Calculations on Sn<sub>2</sub>Si<sub>3</sub>Ge<sub>5</sub> [R3m] with PBEsol yield a c<sub>44</sub> of 37.68 GPa, a ν<sub>H</sub> of 0.246, a Vickers hardness H<sub>V</sub> from an empirical formula of 5.992 GPa, an isotropic aggregate V<sub>P</sub> of 4.992 km s⁻¹, an aggregate shear-wave velocity V<sub>S</sub> of 2.896 km s⁻¹ and a Debye temperature Θ<sub>D</sub> from the average sound velocity of 331.6 K.
With PET-MAD-S 1.6 (machine-learned potential), we obtain for WAu [Cmme] (on the lattice of NbAu) (remark: without LO-TO splitting) an ω<sub>max</sub>(Γ) of 169 cm⁻¹.
With PBEsol, we obtain for VCr<sub>3</sub>Se<sub>3</sub>S<sub>3</sub> [P1] (remark: not the ground state) a theoretical energy gap of 0.00 eV.
Calculations on VW [Fd-3m] (+1.5% biaxial strain in the (111) plane) with HSE06 (remark: without LO-TO splitting) yield an ω<sub>max</sub>(Γ) of 300 cm⁻¹.
Calculations on Ba4Te3S [Pm-3m] with rMS-RPBEl yield a formation energy from the elements of -1.91 eV/atom.
Calculations on L10 FePt [P4/mmm] (at 3 GPa) with MACE-MPA-0 (machine-learned potential) yield a minimum optical phonon frequency ω<sub>min</sub> at the Γ point (imaginary modes negative) of 154.4 cm⁻¹.
With r2SCAN, we obtain for HfPbGe<sub>2</sub>O<sub>8</sub> [P2/m] a mean distance d<sub>avg</sub> of the 6 nearest atoms from the Pb site of 2.137 Å.
With r2SCAN+D3(BJ), we obtain for Li3RhO4 [Cmmm] (-1% biaxial strain in the (010) plane) a largest single-site spin moment (m<sub>max</sub>) of 0.916 μB, an energy difference ΔE with respect to the unstrained lattice of 1.121 meV atom⁻¹ and an average in-plane normal stress (+ tensile, − compressive) of -2.145 GPa.
With BEEF-vdW, we obtain for Cu2ZnGeSe4 [I-4] a V/N of 23.2 Å³/atom. In the lab, Cu2ZnGeSe4 (I-42m) shows a volume of 21.73 Å³/atom (diffraction).
With HSE06, we obtain for Pt5SiAs [P4/mmm] (on the lattice of Ni5SiAs) a minimum optical phonon frequency ω<sub>min</sub> at the Γ point (imaginary modes negative) of 107.2 cm⁻¹.
With PBEsol+DMFT, we obtain for PtMnS<sub>4</sub> [P2/m] (remark: not the ground state) a maximum long-time d-shell magnetic moment in the paramagnetic phase of 3.240 μB and an instantaneous d-shell moment (maximum over sites) of 3.463 μB.
Calculations on KNaTeBr2Cl4 [C2] with r2SCAN+D3(BJ)-ATM (remark: doubtful) yield a directionally averaged hole effective mass (harmonic mean) of 2.501 mₑ.
With PBEsol, we obtain for In<sub>4</sub>NP<sub>2</sub>As [P-4m2] an arithmetic mean of the Voigt and Reuss shear moduli of 30.91 GPa, a Young's modulus E in the Hill approximation of 81.42 GPa, a c<sub>11</sub> of 123.2 GPa, a c<sub>12</sub> of 43.76 GPa, a c<sub>13</sub> of 60.00 GPa and a c<sub>33</sub> of 94.95 GPa.
With LDA, we obtain for Cu<sub>2</sub>STe [I-42d] (remark: doubtful: it relaxed to a cell whose proportions differ from the given one's by over 8%) a minimum optical phonon frequency ω<sub>min</sub> at the Γ point (imaginary modes negative) of 50.09 cm⁻¹.
Calculations on TaIrSi [F-43m] (-2.25% biaxial strain in the (001) plane) with evGW0@r2SCAN yield a theoretical energy gap of 1.01 eV.
Calculations on Ca<sub>2</sub>TaN<sub>3</sub> [C2/c] with HSE06 yield a calculated density of 5.484 g/cm^3, a mean nearest-neighbor separation of 2.101 Å, a lattice constant a of 10.32 Å, a unit cell dimension b of 6.738 Å, a lattice parameter c of 5.909 Å and a β (conventional cell) of 116.6 deg.
With PBEsol, we obtain for ZnSbAs [P3m1] (on the lattice of HgSbAs) a density of electronic states g(E) within roughly 0.2 eV on either side of the Fermi level of 0.393 states/eV per atom and an average electron speed at the Fermi level of 8.187 10⁵ m/s.
With rVV10, we obtain for TaGaSeCl<sub>4</sub> [C2] (-1% uniaxial strain along [100]) a minimum optical phonon frequency ω<sub>min</sub> at the Γ point (imaginary modes negative) of 28.08 cm⁻¹.
With SevenNet-l3i5 (machine-learned potential), we obtain for Zr<sub>2</sub>Se [P-3m1] a minimum optical phonon frequency ω<sub>min</sub> at the Γ point (imaginary modes negative) of 110.5 cm⁻¹.
With PET-OMat-S (machine-learned potential), we obtain for SrNbNiAs2 [I-4m2] a bulk elastic modulus of 67 GPa.
With r2SCAN, we obtain for TiSiO<sub>4</sub> [Cmmm] (+3% shear strain between [010] and [001]) a minimum optical phonon frequency ω<sub>min</sub> at the Γ point (imaginary modes negative) of 152.9 cm⁻¹, a mean κ<sub>lat</sub> (T = 300 K) of 27.52 W m⁻¹ K⁻¹ and a lattice thermal conductivity (κ<sub>xx</sub> + κ<sub>yy</sub> + κ<sub>zz</sub>)/3 at room temperature with one isotope per element of 27.75 W m⁻¹ K⁻¹.
Calculations on BaPd2Sn [R-3m] with PBEsol yield a formation energy from the elements of -0.69 eV/atom.
With WC, we obtain for HfNbSi<sub>2</sub>C<sub>4</sub> [P3m1] a V/N of 12.7 Å³/atom.
Calculations on KBrCl<sub>2</sub> [R-3m] with r2SCAN yield a theoretical lowest direct band-gap energy E<sub>dir</sub> of 2.919 eV.
Calculations on MnO [P4<sub>2</sub>/mmc] with PBEsol (remark: not the ground state) yield a V/N of 10.8 Å³/atom. When MnO (Fm-3m) is measured, the volume is 11.02 Å³/atom (diffraction).
With PBEsol, we obtain for WNb5 [Cmmm] a density of electronic states g(E) within roughly 0.2 eV on either side of the Fermi level of 1.189 states/eV per atom.
Calculations on HfZrC<sub>2</sub> [P4/mmm] with LDA yield a density of electronic states g(E) within roughly 0.2 eV on either side of the Fermi level of 0.141 states/eV per atom.
Calculations on NaBeP [P4/nmm] with PET-OMat-S+D3(BJ) (machine-learned potential) yield an arithmetic mean of the Voigt and Reuss shear moduli of 41.38 GPa, a Young's modulus E in the Hill approximation of 100.2 GPa, a c<sub>11</sub> of 139.1 GPa, a c<sub>12</sub> of 19.23 GPa, a c<sub>13</sub> of 30.24 GPa and a c<sub>33</sub> of 89.91 GPa.
Calculations on MgCu2HfTe4 [I-42m] (-2% biaxial strain in the (001) plane) with HSE06 yield a theoretical energy gap of 1.66 eV.
With PBEsol, we obtain for Cu<sub>4</sub>TiTe<sub>3</sub>S [Cm] a bulk elastic modulus of 68 GPa.
Calculations on SrMgPt<sub>2</sub>Sn [I-4m2] with LDA yield a V/N of 21.4 Å³/atom.
Calculations on MgFePt<sub>2</sub> [P4/mmm] with HSE06 yield a V/N of 15.0 Å³/atom.